Calculations on SnTe (P63/mmc) with vdW-DF-cx yield a density of electronic states g(E) within roughly 0.2 eV on either side of the Fermi level of 0.171 states/eV per atom and a ⟨v_F⟩ of 5.753 10⁵ m/s. With DFT (PBEsol), we obtain for Pt3HgIn2 (P4/mmm) ((001) biaxial strain, ε = +4.5%) a density of electronic states g(E) within roughly 0.2 eV on either side of the Fermi level of 0.422 states/eV per atom and an average in-plane stress (tensile positive) of 0.213 GPa. Calculations on CoNi2In3 (P4/mmm) with OFR2 yield a density of electronic states g(E) within roughly 0.2 eV on either side of the Fermi level of 0.554 states/eV per atom, a spin polarization near the Fermi level of -9.32 % and a highest spin magnetic moment among all atomic sites of 0.712 μ_B. With DFT (PBEsol), we obtain for Fe5Pb (Cmmm) a density of electronic states g(E) within roughly 0.2 eV on either side of the Fermi level of 0.927 states/eV per atom, a spin polarization near the Fermi level of -37.80 % and a highest spin magnetic moment among all atomic sites of 2.515 μ_B. With DFT (PBEsol), we obtain for CoRhAl6 (R3m) a density of electronic states g(E) within roughly 0.2 eV on either side of the Fermi level of 0.576 states/eV per atom, a spin polarization near the Fermi level of -24.25 % and a highest spin magnetic moment among all atomic sites of 1.222 μ_B. Calculations on Co2AlSi2 (P-3m1) ((0001) biaxial strain, ε = -3%) with revTPSS yield a density of electronic states g(E) within roughly 0.2 eV on either side of the Fermi level of 0.260 states/eV per atom. With WC, we obtain for Sr2Zn3Al (P-6m2) ((11-20) biaxial strain, ε = -1%) a density of electronic states g(E) within roughly 0.2 eV on either side of the Fermi level of 0.646 states/eV per atom. Calculations on BaLaFeTaO6 (I-4) with SCAN+rVV10 yield a density of electronic states g(E) within roughly 0.2 eV on either side of the Fermi level of 0.364 states/eV per atom, a spin polarization near the Fermi level of -100 % and a highest spin magnetic moment among all atomic sites of 3.681 μ_B. With DFT (PBEsol), we obtain for LaZrCo2Ge2 (P-3m1) a density of electronic states g(E) within roughly 0.2 eV on either side of the Fermi level of 0.708 states/eV per atom. Calculations on Mn2Ni3 (R-3m) with MS-PBEl (remark: doubtful) yield a density of electronic states g(E) within roughly 0.2 eV on either side of the Fermi level of 1.227 states/eV per atom and a highest spin magnetic moment among all atomic sites of 1.220 μ_B. With DFT (PBEsol), we obtain for TaSbRh6 (P4/mmm) (-3.6% uniaxial strain parallel to [110]) a density of electronic states g(E) within roughly 0.2 eV on either side of the Fermi level of 0.622 states/eV per atom, an energy relative to the unstrained structure of 25.63 meV atom⁻¹ and a uniaxial stress σ (positive in tension) of -16.39 GPa. Calculations on WNb2MoAs4 (Pmm2) with SCAN yield a density of electronic states g(E) within roughly 0.2 eV on either side of the Fermi level of 0.446 states/eV per atom. Calculations on WB2 (R-3m) with r2SCAN meta-GGA yield a density of electronic states g(E) within roughly 0.2 eV on either side of the Fermi level of 0.127 states/eV per atom, a Hill shear modulus of 259.5 GPa, a Young's modulus (Voigt–Reuss–Hill average) of 613.5 GPa, a C11 of 581.5 GPa, a C12 of 176.0 GPa and a C13 of 118.6 GPa. With DFT (PBEsol), we obtain for Si7C (Pm) (+2% biaxial strain in the (100) plane) a density of electronic states g(E) within roughly 0.2 eV on either side of the Fermi level of 0.091 states/eV per atom, an energy relative to the unstrained structure of 10.14 meV atom⁻¹ and an average in-plane stress (tensile positive) of 4.589 GPa. With HSE06 hybrid DFT, we obtain for TiWMn4 (F-43m) a density of electronic states g(E) within roughly 0.2 eV on either side of the Fermi level of 0.669 states/eV per atom. Calculations on Ti3Te (Pm-3n) (+2% uniaxial strain parallel to [001]) with r2SCAN meta-GGA yield a density of electronic states g(E) within roughly 0.2 eV on either side of the Fermi level of 1.423 states/eV per atom, an energy relative to the unstrained structure of 3.895 meV atom⁻¹ and a uniaxial stress σ (positive in tension) of 3.313 GPa. With N12, we obtain for CrPt7 (I4/mmm) (-1.5% uniaxial strain parallel to [001]) a density of electronic states g(E) within roughly 0.2 eV on either side of the Fermi level of 1.410 states/eV per atom, a spin polarization near the Fermi level of 34.43 % and a highest spin magnetic moment among all atomic sites of 2.418 μ_B. With vdW-DF-C09, we obtain for Cu4AuIn (C2/m) a density of electronic states g(E) within roughly 0.2 eV on either side of the Fermi level of 0.297 states/eV per atom. Calculations on Zn3Sb2 (R-3c) with HSE06 hybrid DFT yield a density of electronic states g(E) within roughly 0.2 eV on either side of the Fermi level of 0.055 states/eV per atom. Calculations on Cu2HgPbS2Te2 (Fmm2) (in the unit cell of Cu2HgGeS2Te2) with DFT (PBEsol) yield a density of electronic states g(E) within roughly 0.2 eV on either side of the Fermi level of 0.210 states/eV per atom. With r2SCAN meta-GGA, we obtain for Zr4Ag (C2/m) a density of electronic states g(E) within roughly 0.2 eV on either side of the Fermi level of 1.048 states/eV per atom. With r2SCAN+rVV10, we obtain for Ta3Re4Si (Pmmm) a density of electronic states g(E) within roughly 0.2 eV on either side of the Fermi level of 0.484 states/eV per atom. With mBEEF, we obtain for a 2D sheet of ordered NbS1.5Te0.5 (uniaxial Δa/a_0 = -0.8%, with a the shortest lattice vector) a density of electronic states g(E) within roughly 0.2 eV on either side of the Fermi level of 0.751 states/eV per atom, an energy relative to the unstrained structure of 0.671 meV atom⁻¹ and a σ_2D (uniaxial, tensile positive) of -0.448 N/m. Experimentally, unstrained Fe3Ga (Fm-3m) has an ordered moment of 1.7 μB (for Fe). With DFT (PBEsol), we obtain for L12 Fe3Ga (Pm-3m) (-1% uniaxial strain parallel to [110]) a density of electronic states g(E) within roughly 0.2 eV on either side of the Fermi level of 0.490 states/eV per atom, a ⟨v_F⟩ of 2.788 10⁵ m/s, a spin polarization near the Fermi level of -21.52 %, a highest spin magnetic moment among all atomic sites of 2.372 μ_B, an energy relative to the unstrained structure of 0.771 meV atom⁻¹ and a uniaxial stress σ (positive in tension) of -1.904 GPa.